[PBE] spinel CdEr₂S₄ (remark: 4f levels left out): calculated minimum direct band gap = 1.14 eV [experimental value: optical gap = 1.8 eV (spinel, approximate, optical absorption)]
[MS2] beta-PdH: a-axis length = 4.082 Å [experimental value: a = 4.095 Å (powder, 100 K, X-ray diffraction)]
[revPBE] rock-salt CaTe: isotropic shear modulus = 22.1 GPa, aggregate Young's modulus = 54.6 GPa, isotropic transverse contraction ratio = 0.234, c11 = 74.1 GPa, c12 = 14.3 GPa, c13 = 14.3 GPa
[PBEsol] antifluorite Na₂S: atomic volume = 23.0 Å³/atom [experimental value: volume = 23.39 Å³/atom (diffraction)]
[r2SCAN] scheelite-type NaIO₄ in I4₁/a (remark: of the electrons alone, at long wavelengths): RI = 1.73, birefringence magnitude = 0.0482 [experimental value: refractive index = 1.705 (powder, at 589 nm, in the basal plane, grain immersion in white light)]
[HSE06+D3] hexagonal Rh₃Th₇ in P6₃mc: total magnetic moment per atom = 0.00 μ_B/atom
[r2SCAN] γ-Si3N4 in Fd-3m: T_Debye = 1321 K [experimental value: Si3N4 (phase not stated): Debye temperature = 1248 K]
[RPBE] rock-salt SrSe in Fm3̄m: formation energy per atom = -2.00 eV per atom [experimental value: formation enthalpy = -385.8 kJ/mol, or -1.999 eV/atom (298 K)]
[G0W0@HSE06] orthorhombic Ca₁₀Ge₁₆B₆O₅₁ in Pba2, r²SCAN-relaxed geometry: calculated minimum direct band gap = 6.64 eV
[HSE06 with spin-orbit coupling] hexagonal Ba₄Ge₃S₉Cl₂ in P6₃, at the r2SCAN+rVV10 geometry: calculated minimum direct band gap = 3.80 eV [experimental value: band gap = 2.91 eV (hexagonal)]
[r2SCANh] chalcopyrite SnCdP₂ in I4̄2d: static k value = 12.5 [experimental value: static permittivity = 11.8 (chalcopyrite, 300 K, unpolarized, infrared)]
[PBEsol] half-Heusler NiMnSb: atomic volume = 16.4 Å³/atom [experimental value: volume = 17.35 Å³/atom (diffraction)]
[PBEsol] α-Dy₂S₃: atomic volume = 20.6 Å³/atom [experimental value: volume = 21.38 Å³/atom (diffraction)]
[optB88-vdW] monoclinic GdK₃F₆ in P2₁/c: Gd spin moment = 6.79 μB
[BLYP] monoclinic Hg₃Cs₂I₈ in Cm (remark: it relaxed far from the starting structure): atomic volume = 63.3 Å³/atom [experimental value: volume = 45.23 Å³/atom (294 K, diffraction)]
[revPBE+D3] Ag7AsS6 in P213: atomic volume = 19.4 Å³/atom [experimental value: volume = 20.52 Å³/atom (diffraction)]